WMoSe4 (space group Pmma), sheet, 2 layers by optB88-vdW → calculated band gap 1.12 eV; vs expt.: Mo0.5W0.5Se2 (monolayer, P63/mmc): optical gap = 1.65 eV (monolayer, 12 K, photoluminescence)
Ba2SnO4 (001) surface (space group I4/mmm), d_slab = 6.7 Å by MACE-MPA-0 (machine-learned potential) → specific surface energy 0.52 J/m^2
Sc3SnC (space group Pm-3m) by PET-OMat-S (machine-learned potential) → volume per atom 18.7 Å³ per atom
ordered Cs3Cd0.5Zn0.5Br5 (space group I-42m), neutral interstitial Cs, cell size N_atoms = 36 by PBE+D3(BJ) → cell spin magnetic moment 1 Bohr magnetons, highest spin moment of any atom 0.493 Bohr magnetons
ZrNI (space group R-3m), neutral N monovacancy, cell size N_atoms = 24 by LDA → calculated largest gap near EF 0.599 eV, calculated energy gap between occupied and unoccupied states 0.000 eV
OsRu3P8 (space group C2/m) by GGA-PBEsol → conduction-band effective mass 0.71 mₑ
ordered Ga0.5Al0.5Sb (space group R3m) by HSE06@PBE → calculated band gap 0.64 eV
Li2Au5 (space group C2/m), (110) surface, 8.0 Å film by PET-MAD-S 1.6 (machine-learned potential) → specific surface energy 1.05 J/m^2
alpha-Al2O3 (space group R-3c) by SevenNet-l3i5 (machine-learned potential) → c44 127.8 GPa, polycrystalline Poisson's ratio ν (Hill average) 0.243, aggregate compressional wave velocity VP 10.39 km/s, polycrystalline transverse sound velocity 6.050 km/s, ΘD (elastic) 969.6 K; vs expt.: C44 = 141 GPa (corundum, single crystal, 298 K), Poisson's ratio = 0.26 (hexagonal, ceramic), longitudinal speed of sound = 11.2 km/s (α), transverse speed of sound = 6.402 km/s (α-Al2O3, 298 K, adiabatic, Hill average of single-crystal constants, resonance), Debye temperature = 1026 K (from elastic constants, from Voigt-Reuss-Hill speeds of measured elastic constants)
LaGa6 (space group P4/nbm) by PET-OMat-S (machine-learned potential) → volume per atom 20.8 Å³ per atom
ZrSnSiGeO8 (space group Pmmm) by GGA-PBE (remark: doubtful: it includes the strain energy of another functional's geometry) → formation energy from the elements -2.01 eV atom⁻¹
TiNiSi4 (space group R-3m), (11-20) surface, 3.7 Å film by GGA-PBE → specific surface energy 1.40 J/m^2
Nb2CS2, nanosheet by LDA → E_vac − EF 5.69 eV
Si2CGe (space group Cm), (010) surface, 8.5 Å film by LDA (remark: doubtful: it includes the strain energy of another functional's geometry) → specific surface energy 1.21 J/m^2
alpha-NaCoO2 (11-20) surface, d_slab = 8.7 Å by GGA-PBEsol → average nearest-neighbor distance 1.981 Å, slab thickness d between the centres of the outermost atoms 7.906 Å, shortest nearest-neighbor distance 1.828 Å
MoN (space group P63/mmc), W substituting for Mo (site 1 of 2), under -0.8% of biaxial strain in the (0001) plane, 1 in 16 by r²SCAN → energy of substitution 0.19 eV
CoCuSi2, (010) surface slab, ≈12-Å-thick layer with the outermost Cu substituted by Au, indices in the ordered crystal's lattice basis by r²SCAN → calculated band gap 0.00 eV
alpha-MnS (space group Fm-3m), substitutional Se impurity at the S site, 1 out of 16 by PET-OMat-S (machine-learned potential) (remark: not the ground state) → energy of substitution 0.49 eV
Nb4Co4Sn3Pb (space group P-43m), substitutional Bi impurity at the Sn site, 1 out of 6 by GGA-PBEsol → lattice constant a 5.928 Å, average distance from the dopant site to its 4 nearest neighbors 2.577 Å, per-atom volume change ΔV/V0 0.799 %
rock-salt YN by r2SCAN+rVV10 → B0 173 GPa
tetragonal AgInS2 (110) surface, d_slab = 8.4 Å by r²SCAN → E_vac − E_CBM 4.48 eV
PVO4 (100) surface (space group I-4), d_slab = 10.5 Å by WC → highest spin moment of any atom 1.917 Bohr magnetons
MgGeN2 (space group P3m1), (11-20) surface, 12.8 Å film by r²SCAN → calculated Eg^dir 1.056 eV; vs expt.: MgGeN2 (Pna21): band gap = 4.28 eV (film, optical transmittance)
W2Se3S (space group Cm), sheet, 1 layer by PBE+D3(BJ) → calculated Eg^dir 1.661 eV